First-principles data

NaMg32Pt16Sn15 [Fmm2] | PBEsol | energy of formation -0.55 eV/atom
orthorhombic perovskite SrMoO3 [Imma] | r2SCAN | energy of formation -2.64 eV/atom; vs lab value: SrMoO3 (Pm-3m): formation enthalpy = -306 kcal/mol (298 K)
CdI2-type TiTe2 | r2SCAN | barrier to sliding 1.55 meV/Å² | barrier to sliding, at the harder gap if there are two 1.55 meV/Å²
2H-TaSe2, treated as non-magnetic | r2SCAN+rVV10 | volume 22.4 Å³/atom; vs lab value: TaSe2 (P63/mmc): volume = 21.58 Å³/atom (diffraction)
Ti6In2O(22-1) surface [C2/m] | r2SCAN | surface energy 1.64 J/m2
Y17NiZr6O36 [P1] | r2SCAN | density 5.15 g/cm³ | energy above competing phases 107 meV/atom | cohesive energy 7.17 eV/atom
BaGaN [Cmcm] | r2SCANh | net moment 0.00 μB/atom
Mg2Al2Ti5O15 [C2/m] | r2SCAN | theoretical band gap 1.46 eV